DFT results

Task: estimate the DFT (PBEsol) result for CsUAuSe3 (space group Cmcm).
Answer: lattice constant a 4.124 Å, lattice constant b 15.84 Å, lattice constant c 10.54 Å, density 7.768 g/cm³ and mean distance to the nearest neighbour 2.778 Å

Q: What does DFT (r2SCAN) give for NbWCu2Rh2 (space group Imm2)?
A: The lattice constant a is 4.715 Å, the lattice constant b is 5.163 Å, the lattice constant c is 6.931 Å, the density is 12.00 g/cm³ and the mean distance to the nearest neighbour is 2.545 Å.

Q: What does hybrid DFT (HSE06) give for CdHg3S4 (space group I-42m)?
A: The lattice constant a is 5.921 Å, the lattice constant c is 11.85 Å, the density is 6.734 g/cm³ and the mean distance to the nearest neighbour is 2.559 Å.

Q: What does hybrid DFT (HSE06) give for copper metavanadate (space group P-1) (ε_[001] = +2%, uniaxial)?
A: The lattice constant a is 3.581 Å, the lattice constant b is 5.056 Å, the lattice constant c is 6.931 Å, the density is 3.627 g/cm³, the mean distance to the nearest neighbour is 1.719 Å and the shortest distance from O to its first shell of neighbours is 1.628 Å.
In experiments on CuV2O6 (P-1), a = 3.543 Å (diffraction, on the paper's own axes).

Task: estimate the DFT (r2SCAN) result for Ti3InO (space group Cmcm) (at a pressure of 9 GPa).
Answer: lattice constant a 3.009 Å, lattice constant b 10.86 Å, lattice constant c 8.637 Å, density 6.458 g/cm³, mean distance to the nearest neighbour 2.198 Å and shortest distance from O to its first shell of neighbours 2.030 Å

Task: estimate the DFT (r2SCAN) result for La6InGa (space group P-6m2) (at 2 GPa).
Answer: lattice constant a 7.146 Å, lattice constant c 5.429 Å, density 7.041 g/cm³, mean distance to the nearest neighbour 3.272 Å, shortest distance from Ga to its first shell of neighbours 3.291 Å and longest distance from Ga to its first shell of neighbours 3.576 Å

Task: estimate the DFT (PBEsol) result for KNaAl2Ge2 (space group P4mm) (at a pressure of 4 GPa).
Answer: lattice constant a 4.125 Å, lattice constant c 7.440 Å, density 3.427 g/cm³, mean distance to the nearest neighbour 2.760 Å, shortest distance from Al to its first shell of neighbours 2.580 Å and longest distance from Al to its first shell of neighbours 2.582 Å

Task: estimate the DFT (r2SCAN) result for TiCoPtAl (space group F-43m).
Answer: lattice constant a 6.067 Å, density 9.779 g/cm³ and mean distance to the nearest neighbour 2.627 Å

Q: What does DFT (r2SCAN) give for TaWO5 (space group C2/c)?
A: The lattice constant a is 8.375 Å, the lattice constant b is 6.366 Å, the lattice constant c is 6.942 Å, the density is 8.735 g/cm³, the mean distance to the nearest neighbour is 1.922 Å and the β of the conventional cell is 114.0 °.

Q: What does DFT (PBEsol) give for Mn2Co3Si (space group Cmmm) (-3% biaxial strain in the (001) plane)?
A: The lattice constant a is 3.829 Å, the lattice constant b is 11.55 Å, the lattice constant c is 5.766 Å, the density is 8.197 g/cm³, the mean distance to the nearest neighbour is 2.371 Å and the shortest distance from Mn to its first shell of neighbours is 2.392 Å.

Task: estimate the DFT (PBEsol) result for Pu (space group I4/mmm) (remark: doubtful).
Answer: lattice constant a 2.788 Å and mean distance to the nearest neighbour 2.788 Å

Q: What does hybrid DFT (HSE06) give for K2NiF4-type calcium orthogermanate (space group I4/mmm)?
A: The lattice constant a is 3.733 Å, the lattice constant c is 11.72 Å, the density is 4.407 g/cm³ and the mean distance to the nearest neighbour is 1.987 Å.
When it is measured, a = 3.7, c = 11.88 Å (K2NiF4 type, 298 K, X-ray powder diffraction) and the density is 4.42 g/cm³ (K2NiF4 type, 298 K, X-ray density, X-ray powder diffraction).

Q: What does DFT (r2SCAN) give for Ga4AlN2As3 (space group R3m) (+2% biaxial strain in the (0001) plane)?
A: The lattice constant a is 3.745 Å, the lattice constant c is 45.10 Å, the density is 5.080 g/cm³, the mean distance to the nearest neighbour is 2.182 Å, the shortest distance from N to its first shell of neighbours is 1.945 Å and the longest distance from N to its first shell of neighbours is 2.223 Å.

Task: estimate the DFT (r2SCAN) result for Cs2NaVI6 (space group P-3m1).
Answer: lattice constant a 8.227 Å, lattice constant c 7.368 Å, density 4.234 g/cm³, mean distance to the nearest neighbour 3.085 Å, shortest distance from Na to its first shell of neighbours 3.105 Å and longest distance from Na to its first shell of neighbours 3.105 Å

Q: What does DFT (r2SCAN) give for Y3IrCuNiAl3 (space group P-6)?
A: The lattice constant a is 7.040 Å, the lattice constant c is 3.974 Å, the density is 6.446 g/cm³ and the mean distance to the nearest neighbour is 2.718 Å.

Q: What does hybrid DFT (HSE06) give for Ni2In-type strontium fluoride (space group P63/mmc)?
A: The lattice constant a is 4.129 Å, the lattice constant c is 5.844 Å, the density is 4.834 g/cm³, the mean distance to the nearest neighbour is 2.521 Å, the shortest distance from Sr to its first shell of neighbours is 2.384 Å and the longest distance from Sr to its first shell of neighbours is 2.384 Å.
In the lab, SrF2 (fluorite, Fm-3m) shows a density of 4.24 g/cm³.

Q: What does DFT (r2SCAN) give for HgAsSb (space group P3m1) ((0001) biaxial strain, ε = +2%)?
A: The lattice constant a is 4.127 Å, the lattice constant c is 5.555 Å, the density is 8.050 g/cm³, the mean distance to the nearest neighbour is 2.876 Å, the shortest distance from Hg to its first shell of neighbours is 3.114 Å and the longest distance from Hg to its first shell of neighbours is 3.218 Å.

Task: estimate the DFT (r2SCAN) result for LaPt2Zn2 (space group I4/mmm).
Answer: lattice constant a 4.048 Å, lattice constant c 11.85 Å, density 11.28 g/cm³ and mean distance to the nearest neighbour 2.699 Å

Task: estimate the DFT (r2SCAN) result for W4Ru2CoCu (space group Amm2) (+1% uniaxial strain along [001]).
Answer: lattice constant a 2.740 Å, lattice constant b 5.379 Å, lattice constant c 15.39 Å, density 15.52 g/cm³, mean distance to the nearest neighbour 2.674 Å and shortest distance from Ru to its first shell of neighbours 2.690 Å

Task: estimate the DFT (PBEsol) result for Zn6TeS5 (space group P31m).
Answer: lattice constant a 6.695 Å, lattice constant c 6.344 Å, density 4.587 g/cm³ and mean distance to the nearest neighbour 2.344 Å

Q: What does hybrid DFT (HSE06) give for CsGaSe2 (space group Immm) (at a pressure of 8 GPa)?
A: The lattice constant a is 5.835 Å, the lattice constant b is 6.929 Å, the lattice constant c is 10.43 Å, the density is 5.681 g/cm³, the mean distance to the nearest neighbour is 2.603 Å and the mean distance from the Ga site to its 4 nearest neighbours is 2.370 Å.

Q: What does DFT (r2SCAN) give for InBi2 (space group P6/mmm) (-0.8% uniaxial strain along [1-100])?
A: The lattice constant a is 5.698 Å, the lattice constant c is 3.318 Å, the density is 9.412 g/cm³, the mean distance to the nearest neighbour is 3.304 Å, the shortest distance from Bi to its first shell of neighbours is 3.298 Å and the longest distance from Bi to its first shell of neighbours is 3.712 Å.

Task: estimate the DFT (r2SCAN) result for Bi2TeO6 (space group Cmce).
Answer: lattice constant a 5.383 Å, lattice constant b 16.64 Å, lattice constant c 5.387 Å, density 8.829 g/cm³, mean distance to the nearest neighbour 2.058 Å and shortest distance from O to its first shell of neighbours 1.870 Å

Q: What does DFT (r2SCAN) give for ScInN2 (space group P3m1) (ε_[0001] = -1.2%, uniaxial)?
A: The lattice constant a is 3.608 Å, the lattice constant c is 15.75 Å, the density is 5.269 g/cm³, the mean distance to the nearest neighbour is 2.122 Å, the shortest distance from N to its first shell of neighbours is 2.077 Å and the longest distance from N to its first shell of neighbours is 2.228 Å.

Task: estimate the DFT (r2SCAN) result for HfTi2N2 (space group Immm).
Answer: lattice constant a 3.120 Å, lattice constant b 4.107 Å, lattice constant c 9.602 Å, density 8.159 g/cm³ and mean distance to the nearest neighbour 2.098 Å

Task: estimate the DFT (r2SCAN) result for LaY4LuO9 (space group Cm).
Answer: lattice constant a 13.97 Å, lattice constant b 3.525 Å, lattice constant c 8.679 Å, density 6.400 g/cm³, mean distance to the nearest neighbour 2.252 Å and β of the conventional cell 99.02 °

Task: estimate the DFT (r2SCAN) result for Ba4NiBiO8 (space group Cmmm).
Answer: lattice constant a 5.818 Å, lattice constant b 13.29 Å, lattice constant c 5.800 Å, density 6.998 g/cm³, mean distance to the nearest neighbour 2.205 Å and shortest distance from O to its first shell of neighbours 1.962 Å

Q: What does DFT (PBEsol) give for Y2FeC2 (space group C2/m) (no spin)?
A: The lattice constant a is 10.74 Å, the lattice constant b is 4.961 Å, the lattice constant c is 6.644 Å, the density is 5.691 g/cm³ and the mean distance to the nearest neighbour is 2.060 Å.

Q: What does DFT (r2SCAN) give for La5V2O12 (space group C2/m) (FM)?
A: The lattice constant a is 12.76 Å, the lattice constant b is 5.948 Å, the lattice constant c is 7.786 Å, the density is 5.824 g/cm³, the mean distance to the nearest neighbour is 2.139 Å and the β of the conventional cell is 107.5 °.

Task: estimate the r2SCAN+D3(BJ) result for V2Sn3S6Se4 (space group P3m1) (ε_[11-20] = +3%, uniaxial).
Answer: lattice constant a 3.594 Å, lattice constant c 29.50 Å, density 4.768 g/cm³, mean distance to the nearest neighbour 2.483 Å, shortest distance from Se to its first shell of neighbours 2.542 Å and longest distance from Se to its first shell of neighbours 2.668 Å

Q: What does DFT (r2SCAN) give for In2SnGeGa2Se6 (space group Amm2)?
A: The lattice constant a is 5.694 Å, the lattice constant b is 5.686 Å, the lattice constant c is 17.70 Å, the density is 5.995 g/cm³, the mean distance to the nearest neighbour is 2.770 Å and the shortest distance from In to its first shell of neighbours is 2.845 Å.

Q: What does DFT (r2SCAN) give for Hf5ZrSn2Ge (space group Amm2)?
A: The lattice constant a is 3.807 Å, the lattice constant b is 13.17 Å, the lattice constant c is 7.619 Å, the density is 11.25 g/cm³, the mean distance to the nearest neighbour is 2.838 Å and the shortest distance from Zr to its first shell of neighbours is 2.690 Å.